With SevenNet-0 (machine-learned potential), we obtain for Heusler Co2FeSn (space group Fm-3m) a longitudinal speed of sound in a polycrystal of 4.908 km/s, a transverse speed of sound in a polycrystal of 1.569 km/s and an elastic Debye temperature of 225.3 K. With PET-OMat-S (machine-learned potential), we obtain for CuLi2P (space group F-43m) a longitudinal speed of sound in a polycrystal of 5.970 km/s, a transverse speed of sound in a polycrystal of 3.425 km/s and an elastic Debye temperature of 494.4 K. With HISS, we obtain for Mn3Si (space group Pm-3n) (remark: doubtful) a longitudinal speed of sound in a polycrystal of 5.548 km/s, a transverse speed of sound in a polycrystal of 3.468 km/s and an elastic Debye temperature of 451.2 K. With HSE06, we obtain for ordered NaBa0.75Sr0.25As (space group P-43m) a longitudinal speed of sound in a polycrystal of 3.530 km/s, a transverse speed of sound in a polycrystal of 1.861 km/s and an elastic Debye temperature of 191.3 K. With PET-OMAD-S+D3(BJ) (machine-learned potential), we obtain for HfLiPbRh (space group F-43m) a longitudinal speed of sound in a polycrystal of 4.112 km/s, a transverse speed of sound in a polycrystal of 2.107 km/s and an elastic Debye temperature of 277.6 K. With PBEsol, we obtain for GaGeNaS3Se (space group P1) a longitudinal speed of sound in a polycrystal of 3.442 km/s, a transverse speed of sound in a polycrystal of 1.831 km/s and an elastic Debye temperature of 209.2 K. With SevenNet-l3i5 (machine-learned potential), we obtain for AsAuBaCa (space group F-43m) a longitudinal speed of sound in a polycrystal of 2.701 km/s, a transverse speed of sound in a polycrystal of 0.814 km/s and an elastic Debye temperature of 90.31 K. Calculations on OSc4 (space group Pm-3m) with MACE-MPA-0 (machine-learned potential) yield a longitudinal speed of sound in a polycrystal of 6.273 km/s, a transverse speed of sound in a polycrystal of 3.628 km/s and an elastic Debye temperature of 449.1 K. Calculations on Al2CaMg (space group Fm-3m) with SevenNet-l3i5 (machine-learned potential) yield a longitudinal speed of sound in a polycrystal of 5.567 km/s, a transverse speed of sound in a polycrystal of 2.885 km/s and an elastic Debye temperature of 345.5 K. Calculations on Cd2Cl2F4InTl (space group I4mm) with LDA yield a longitudinal speed of sound in a polycrystal of 3.404 km/s, a transverse speed of sound in a polycrystal of 1.291 km/s and an elastic Debye temperature of 162.1 K. With r²SCAN, we obtain for ordered Cs0.75Rb0.25HSe (space group P1) a longitudinal speed of sound in a polycrystal of 2.156 km/s, a transverse speed of sound in a polycrystal of 1.092 km/s and an elastic Debye temperature of 113.4 K. Calculations on zinc-blende GaN (space group F-43m) with r²SCAN yield a longitudinal speed of sound in a polycrystal of 7.579 km/s, a transverse speed of sound in a polycrystal of 4.336 km/s and an elastic Debye temperature of 636.5 K. Experimentally, GaN (P63mc) has a longitudinal speed of sound of 7.799 km/s (single crystal, average of measured single-crystal elastic constants), a transverse speed of sound of 4.44 km/s (from the single-crystal elastic constants) and a Debye temperature of 600 K (298 K).